Computed values

Q: What does r2SCAN+rVV10 give for trigonal Mg5TaO3N3 (P31m, no. 157)?
A: The net magnetic moment is 0.0 μB/atom.

Task: estimate the r2SCAN with independent particles and HSE06's gap, where absorption reaches 1 per μm result for triclinic SnSbSF3 (P1, no. 1) (remark: by direct transitions alone, 0.11 eV above the indirect gap).
Answer: photon energy at which absorption reaches 1 per μm 3.51 eV

Task: estimate the r²SCAN result for orthorhombic TaNb2N5 (Cmc21, no. 36).
Answer: density 7.07 g/cm³, energy above competing phases 2 meV/atom and cohesive energy 6.73 eV/atom

Q: What does HSE give for rhombohedral PtSe2 (R-3m, no. 166)?
A: The theoretical band gap is 0.8 eV.
In experiments on PtSe2 (1T, P-3m1), the band gap is 0.62 eV (film, bilayer, scanning tunneling spectroscopy).

Task: estimate the r2SCAN+rVV10 result for Na3Ag3Sb2 (R-3m).
Answer: volume 25 Å³/atom

Task: estimate the HSE result for rhombohedral MnMoN2 (R3m, no. 160).
Answer: theoretical band gap 1.4 eV

Q: What does r²SCAN give for cubic LaRhGe (P213, no. 198)?
A: The density is 7.66 g/cm³, the energy above competing phases is 24 meV/atom, the cohesive energy is 5.38 eV/atom and the states at Fermi level is 0.29 per eV per atom.

Task: estimate the linear response in PBEsol result for Ca2AgGa (Fm-3m).
Answer: electron-phonon coupling λ 0.45

Task: estimate the r²SCAN result for rhombohedral PdGe2S2 (R-3, no. 148).
Answer: volume 20 Å³/atom

Q: What does linear response in PBEsol give for orthorhombic Mg3B4 (Immm, no. 71)?
A: The electron-phonon coupling λ is 0.26.

Task: estimate the r2SCAN+rVV10, for the best-conducting or the mean polarisation result for tetragonal Cu2TeSe (P4mm, no. 99).
Answer: energy of the lowest plasmon for the best-conducting or the mean polarisation 2.40 eV

Q: What does r2SCAN, from the optical spectrum give for 4Hc-TaSe2?
A: The plasma energy of the free electrons is 2.81 eV.
Experiment gives TaSe2 (P63/mmc) a plasma energy of 0.746 eV (single crystal, along c, polarised reflectivity).

Task: estimate the r²SCAN result for rhombohedral Pd3Pb2S2 (R-3m, no. 166).
Answer: formation energy -0.5 eV/atom

Q: What does GGA-PBEsol give for rhombohedral LiMg2Ga2 (R-3m, no. 166)?
A: The density is 3.55 g/cm³ and the states at Fermi level is 0.41 per eV per atom.

Q: What does r²SCAN give for tetragonal Co4BeGaSi2 (P4/mmm, no. 123)?
A: The volume is 10 Å³/atom.

Q: What does linear response in PBEsol give for hexagonal TcH (P63/mmc, no. 194)?
A: The electron-phonon coupling λ is 0.38.